DFT results

formula & space group & system & method & remark & result & experiment \\
\hline
TiSiC2 & P3m1 & - & DFT (PBE) & - & cell volume per atom 11.8 Å^3/atom & - \\
MgAgSn & F-43m & - & TPSS & - & lowest zone-center optical phonon frequency (negative if imaginary) 138.3 1/cm & - \\
CsCl-type CsI & - & - & PET-OMAD-S (machine-learned potential) & - & Voigt–Reuss–Hill shear modulus 8.13 GPa; Young's modulus (Voigt–Reuss–Hill average) 19.92 GPa; elastic modulus C11 25.14 GPa; elastic modulus C12 5.59 GPa; elastic modulus C44 7.18 GPa; polycrystalline Poisson's ratio ν (Hill average) 0.226 & shear modulus = 7.3 GPa (CsCl type), Young's modulus = 18 GPa, C11 = 24.52 GPa (single crystal, 300 K), C12 = 6.61 GPa (CsCl type, single crystal, 298 K, adiabatic), C44 = 6.2 GPa (single crystal, 298 K, adiabatic), Poisson's ratio = 0.255 (CsCl type, 286 K, Hill average of single-crystal elastic constants, ultrasonic pulse) \\
Ti4FeRe3 & Im-3m & - & PET-OMAD-S (machine-learned potential) & - & Voigt–Reuss–Hill shear modulus 75.63 GPa; Young's modulus (Voigt–Reuss–Hill average) 202.7 GPa; highest zone-center phonon frequency of the computed cell 317.6 1/cm; mixing energy relative to TiRe and TiFe in the Pm-3m structure 40.02 meV atom⁻¹; polycrystalline Poisson's ratio ν (Hill average) 0.340; polycrystalline longitudinal sound velocity 5.147 km s⁻¹ & - \\
cubic AlSb & - & - & DFT (PBE) & - & cell volume per atom 30.5 Å^3/atom & volume = 28.86 Å³/atom (diffraction) \\
Al2BP3 & I-4m2 & uniaxial ε_[100] = +1%, ε_⊥ = 0 & r2SCAN meta-GGA & - & conduction-band effective mass 0.34 m_e & - \\
MoB2 & P6/mmm & using the VB2 cell parameters & DFT (PBEsol) & - & mean nearest-neighbor separation 1.907 angstrom; average Mo-site bond length (12 nearest neighbors) 2.279 angstrom & - \\
antifluorite Li2S & - & under biaxial strain of +3% in the (110) plane & GW (G0W0@PBE) & - & calculated band gap 4.89 eV & - \\
AlBN2 & R3m & under biaxial strain of -0.8% in the (0001) plane & optB88-vdW & - & E_strained − E_unstrained 1.891 meV atom⁻¹; average in-plane stress (σ_xx + σ_yy)/2 (tensile > 0) -4.622 GPa & - \\
VFe2Cd & Fm-3m & - & DFT-LDA & - & cell volume per atom 12.3 Å^3/atom & - \\
ReC2 & P6_3/mmc & - & DFT (PBEsol) & without LO-TO splitting & highest optical phonon frequency at Γ 640 1/cm & - \\
MgO & Fm-3m & pressure: 4.5 GPa & DFT (PBEsol) & - & lattice parameter a 4.179 angstrom; ρ 3.669 g/cc; mean nearest-neighbor separation 2.089 angstrom; minimum first-shell coordination distance d_min of O 2.089 angstrom; longest O–neighbour distance in the first coordination sphere 2.089 angstrom; dilatation ΔV/V -2.666 % & MgO (Fm-3m) at ambient pressure: a = 4.213 Å (bulk); MgO (periclase, Fm-3m) at ambient pressure: density = 3.58 g/cm³ (298 K) \\